First-principles data

- Fe₂AlB₂ (No. 55): r2SCAN meta-GGA theoretical band gap 0.0 eV; vs experiment: Fe2AlB2 (Cmmm): band gap = 0 eV (metallic, no gap)
- Y₂Sc₄WN₈ (No. 12), (110)-oriented surface: r2SCAN meta-GGA surface energy γ 1.0 J m⁻²
- Ni3Ru2Al6 (Immm), (112) surface, no spin: DFT-LDA WF 4.7 eV
- CoCuAl2 (Fm-3m), interstitial H: r2SCAN meta-GGA change in total magnetization of the cell upon insertion of one H atom 0.47 μB
- MgPdSn (No. 216): r2SCAN meta-GGA shear modulus 29.8 GPa, E 80.2 GPa
- Co₆O₁₂H₅ (No. 2): r²SCAN+U density 4.97 g/cc, decomposition energy (negative if stable) 36 meV/atom
- hexagonal close-packed Xe: HSE06 hybrid DFT theoretical direct band gap 7.38 eV; vs experiment: Xe (fcc, Fm-3m): band gap = 9.3 eV
- LiCuZnTe₂ (No. 160), (0001)-oriented surface: r2SCAN meta-GGA (remark: may be polar) surface energy γ 0.3 J m⁻²
- Sc₈B₈N₃Cl (No. 156): r2SCAN meta-GGA shear modulus 152 GPa, E 352 GPa
- Cs₇AsTe₂ (No. 11): r²SCAN+rVV10 volume per atom 51 Å3/atom
- CrSn₆Ge₆Te₁₃ (No. 1), (100)-oriented surface: GGA-PBEsol surface energy γ 0.3 J m⁻²
- BeGa₂O₄ (No. 62): HSE06 hybrid DFT theoretical band gap 5.5 eV
- Mg6Hf9N16 (P2): HSE06 hybrid DFT theoretical direct band gap 1.58 eV, density 9.15 g/cc, decomposition energy (negative if stable) 32 meV/atom
- Mo3Pd3C (C2/m): revTPSS volume per atom 14 Å3/atom
- Fe₇N₂ (No. 20): r2SCAN meta-GGA shear modulus 63 GPa, E 167 GPa
- RuPdAlSi (No. 123), He interstitial defect: r2SCAN meta-GGA single-atom helium binding energy in the host -0.32 eV, relaxation volume of one He interstitial 1.3 Å3, change in total magnetization of the cell upon insertion of one He atom 0.00 μB